First-principles data

| crystal | space group | case | theory | WF [eV] | experiment |
|---|---|---|---|---|---|
| NbV2C2 | R-3m | (0001) surface | r²SCAN | 4.44 | - |
| InSc (1 0 0) surface | P4/mmm, tetragonal | - | r²SCAN | 4.05 | - |
| MnSb₃ (2 1 1) surface | Im3̄, cubic | - | r²SCAN | 4.51 | - |
| AlNSc₂ (3 1 1̄) surface | C2/c, monoclinic | - | r²SCAN | 3.23 | - |
| Ti3N2 | R-3c | (11-20) surface | r²SCAN | 3.36 | - |
| Ta3Al | Pm-3n | (111) surface | r²SCAN | 3.96 | - |
| Ag₃CaGa₂ (1 0 0) surface | Cmmm, orthorhombic | - | r²SCAN | 3.98 | - |
| Fe₂Ge₂Mn (1 0 2) surface | Pmma, orthorhombic | - | r²SCAN | 4.21 | - |
| B₃C₂La₂ (1 0 0) surface | Cmmm, orthorhombic | - | r²SCAN | 3.09 | - |
| AuOSc₃ (1 2 1) surface | Imma, orthorhombic | - | r²SCAN | 2.64 | - |
| CaIn₄Pd (1 1 2) surface | Cmcm, orthorhombic | - | r²SCAN | 3.94 | - |
| Zr5CoSb3 | P63/mcm | (10-10) surface | r²SCAN | 4.17 | - |
| MnSi₂Zr (1 0 1) surface | Immm, orthorhombic | - | GGA-PBEsol | 3.40 | - |
| Al₆PtSi₄Tb₂ (101̄4) surface | R3̄m, rhombohedral | - | r²SCAN | 4.23 | - |
| A15 SiV₃ (2 1 1) surface | - | - | GGA-PBEsol | 4.14 | SiV3 (A15 (beta-tungsten structure), Pm-3n): work function 4.4 eV ((001) face, previous measurement quoted) |
| Sc4HfN5 | Immm | (010) surface | r²SCAN | 2.29 | - |
| B₂Nb₂Ta (3 0 1) surface | P4/mbm, tetragonal | - | r²SCAN | 4.04 | - |
| RuZr₄ (1 2 1) surface | I4/m, tetragonal | - | r²SCAN | 4.01 | - |
| CuNi₂Zr₂ (1 2 1) surface | Immm, orthorhombic | no spin | r²SCAN | 4.11 | - |
| fcc Cu (1 1 1) surface | - | - | GGA-PBEsol | 4.96 | work function 4.85 eV ((111) face) |
| KSr₈ (1 0 0) surface | I4/mmm, tetragonal | - | r²SCAN | 2.53 | - |
| Fe₇Ni₃ (1 1 2̄) surface | C2/m, monoclinic | - | r²SCAN | 4.78 | - |
| Mn2CoB2 | Cmmm | (041) surface | r²SCAN | 4.53 | - |
| Ta4CN | P-3m1 | (01-12) surface | r²SCAN | 4.06 | - |
| Mg₂SnZr (1 1 1) surface | P4/mmm, tetragonal | - | r²SCAN | 4.09 | - |
| C40 Si₂Ta (101̄2) surface | P6₄22, hexagonal | - | r2SCAN+rVV10 | 4.92 | Si2Ta (P6222): work function 4.71 eV (298 K) |
| C₃Cr₂Ta₂ (0 0 1) surface | C2/m, monoclinic | - | r²SCAN | 4.04 | - |
| AgCaZn (3 1 2̄) surface | C2/m, monoclinic | - | r²SCAN | 3.31 | - |
| BaGa₂Rh₂ (1 1 0) surface | Fddd, orthorhombic | - | r²SCAN | 3.41 | - |
| S₂Tb (1 1 1) surface | P4/nmm, tetragonal | - | r2SCAN+rVV10 | 3.82 | - |
| Ta₄W (2 1 0) surface | I4/m, tetragonal | - | r2SCAN+rVV10 | 4.63 | - |
| Cu₂Ge₂La (1 1 2) surface | I4/mmm, tetragonal | - | r²SCAN | 4.02 | - |